r2SCAN predicts that C [Fd-3m] (-0.5% uniaxial strain along [110]) has a lowest optical phonon at the zone centre (negative if imaginary) of 1323 cm⁻¹, a mean electronic relative permittivity of 5.772 and a long-wavelength refractive index (mean over directions) of 2.402. Experiment gives unstrained C (diamond, Fd-3m) an electronic permittivity of 5.5 and a refractive index of 2.42 (average index).

LDA predicts that MnP-type NiSi [Pnma, no. 62] (uniaxial strain ∥ [001]: +1.2%) has a density of states within about 0.2 eV of the Fermi level of 0.267 states/eV per atom, an energy relative to the unstrained cell of 0.665 meV/atom and a uniaxial stress, positive in tension of 1.466 GPa.

PET-OMat-S+D3(BJ) (machine-learned potential) gives ordered Hf₀.₇₅Zr₀.₂₅O₂ [Pmm2, no. 25] (biaxial ε∥ = -1.5%, (010) plane) a volume of 10.9 Å³/atom.

r2SCAN+rVV10 gives Sr2TiNbO6 [P4/mmm] a density of states within about 0.2 eV of the Fermi level of 0.202 states/eV per atom.

LAK predicts that a 2D sheet of BSb has an electron affinity of 4.11 eV.

PBEsol gives Ga2B3N3As2 [Cm] a volume of 11.1 Å³/atom.

PW91 predicts that NiRuAl2 [P4/mmm] has a formation energy of -0.70 eV/atom.

r2SCAN gives a 2D sheet of Bi₆SSe₂Te₆ (remark: doubtful) an ionization energy of 5.62 eV.

rev-vdW-DF2 gives β-SnSe [Cmcm] (-2% biaxial strain in the (010) plane) a longest distance from Se to its first shell of neighbours of 2.970 Å and a strain normal to the (010) plane of 0.685 %.

PBEsol gives a sheet of Bi2S3 (on the lattice of Bi2Se3) an electron affinity of 4.74 eV.

PBEsol predicts that hcp Co [P6₃/mmc, no. 194] (biaxial ε∥ = +3.6%, (0001) plane) has a volume of 10.9 Å³/atom. As measured, unstrained Co (P63/mmc) has a volume of 11.07 Å³/atom (diffraction).

PBE gives ordered Ga₁.₅Al₀.₅O₃ [R3, no. 146] (biaxial ε∥ = -1.5%, (0001) plane) a mean electron effective mass of 0.27 m_e.